Computed values

With hybrid DFT (HSE06), we obtain for Ba2YBiO6 (C2/m) a calculated smallest valence-to-conduction band separation at the same k-point of 3.74 eV.

With DFT (r2SCAN), we obtain for BiP2Se6Tl (#4) a calculated smallest valence-to-conduction band separation at the same k-point of 1.82 eV. Measurements on BiP2Se6Tl (P21/c) find a band gap of 1.27 eV (powder, 295 K, diffuse reflectance).

With hybrid DFT (HSE06), we obtain for CaN2O2Ti2 (#166) a calculated smallest valence-to-conduction band separation at the same k-point of 2.67 eV.

Calculations on Al3BS6 (#4) with hybrid DFT (HSE06) yield a calculated smallest valence-to-conduction band separation at the same k-point of 3.84 eV.

Calculations on AlB2GaO6 (#15) with hybrid DFT (HSE06) yield a calculated smallest valence-to-conduction band separation at the same k-point of 7.21 eV.

Calculations on Gd3YO6 (Ia-3) with hybrid DFT (HSE06) yield a calculated smallest valence-to-conduction band separation at the same k-point of 5.32 eV and a calculated E_g (with SOC) of 5.25 eV.

With hybrid DFT (HSE06), we obtain for Be6Ge2SiO12 (P-1) a calculated smallest valence-to-conduction band separation at the same k-point of 6.56 eV.

Calculations on GaO8SbZr2 (#71) with hybrid DFT (HSE06) yield a calculated smallest valence-to-conduction band separation at the same k-point of 3.62 eV.

With hybrid DFT (HSE06), we obtain for InO (indium monoxide) (#139) a calculated smallest valence-to-conduction band separation at the same k-point of 1.64 eV.

With DFT (r2SCAN), we obtain for RuGaAl (Fdd2) a calculated smallest valence-to-conduction band separation at the same k-point of 1.24 eV.

Calculations on bismuth tungsten oxide (Bi6WO12) (#148) with hybrid DFT (HSE06) yield a calculated smallest valence-to-conduction band separation at the same k-point of 3.67 eV.

With hybrid DFT (HSE06), we obtain for CoAsS (cobalt sulfarsenide) (#31) a calculated smallest valence-to-conduction band separation at the same k-point of 1.78 eV.